Simulation summary

crystal & space group & system & method & remark & result & measured \\
\hline
SnGaYSi & P4/mmm & +3% biaxial (110) strain at constant perpendicular cell length & HSE06 & - & theoretical band gap 0.0 eV & - \\
rutile VO$_{2}$ & - & under uniaxial strain of -0.75% in the [110] direction & PBEsol & - & magnetization M 0.3 Bohr magnetons per atom & - \\
Ge4SSe3 & Pm & -1% uniaxial strain along [010] & GW (G₀W₀@PBE) & - & theoretical band gap 1.2 eV & GeS0.25Se0.75 (alloy, Pnma): band gap 1.27 eV (nanostructure, diffuse reflectance) \\
CdSr$_{2}$BaTe$_{4}$ & P2/m & - & PBEsol & - & ⟨d$_{NN}$⟩ (Cd site, 6-fold coordination) 3.179 Å & - \\
C$_{8}$H$_{5}$ClN$_{4}$ & P$\bar{1}$ & (001) in-plane biaxial strain of -0.5% & r2SCAN+D3(BJ) & - & direction-averaged hole mass m$_{h}$ (harmonic mean) 2.008 m_0; strain energy 0.120 meV/atom; half-trace of the in-plane stress tensor (compression negative) -0.166 GPa & - \\
ZrSe$_{3}$ & Cmcm & (010) in-plane biaxial strain of -1% & r2SCAN+D3(BJ) & - & theoretical band gap 0.4 eV & unstrained ZrSe3 (ZrSe3 type, P21/m): optical gap 1.2 eV (optical absorption) \\
Co3AuSn2 & P-3m1 & spins ferromagnetic & mTASK & - & magnetization M 0.6 Bohr magnetons per atom & - \\
Ni$_{2}$Co$_{2}$Fe & R3m & (0001) in-plane biaxial strain of -0.75% & HSEsol & doubtful: the run may have ended in a false, metastable or unconverged electronic or spin state & magnetization M 1.7 Bohr magnetons per atom & - \\
W3CrO12 & Cm & +3% biaxial strain in the (001) plane, other dimensions held & MACE-MPA-0 (machine-learned potential) & - & strain energy 19.88 meV/atom; half-trace of the in-plane stress tensor (compression negative) 6.338 GPa & - \\
P & R$\bar{3}$m & under uniaxial strain of +2.4% in the [0001] direction & rVV10 & - & average volume per atom 26 Å³ per atom & unstrained P (Cmce): volume 19.03 Å³/atom (293 K, diffraction) \\
Rh$_{4}$RuSi$_{5}$ & Cmmm & - & r2SCAN & doubtful: it includes the strain energy of another functional's geometry & formation energy from the elements -0.5 eV/atom & - \\
skippenite (Bi$_{2}$Se$_{2}$Te) & R$\bar{3}$m & - & HSE06+D3 & - & theoretical band gap 1.4 eV & Bi2Se2Te (alloy, R-3m): band gap 0.25 eV (ARPES at 10-80 K) \\